Simulation summary

L12 TiPt3 in Pm-3m | MACE-MPA-0 (machine-learned potential) | volume 15.3 Å³/atom; vs observed: volume 14.80 Å³/atom (diffraction)
CdGa₂GeO₆ in P3̄m1, No. 164 | r2SCAN+D3(BJ) | volume 11.6 Å³/atom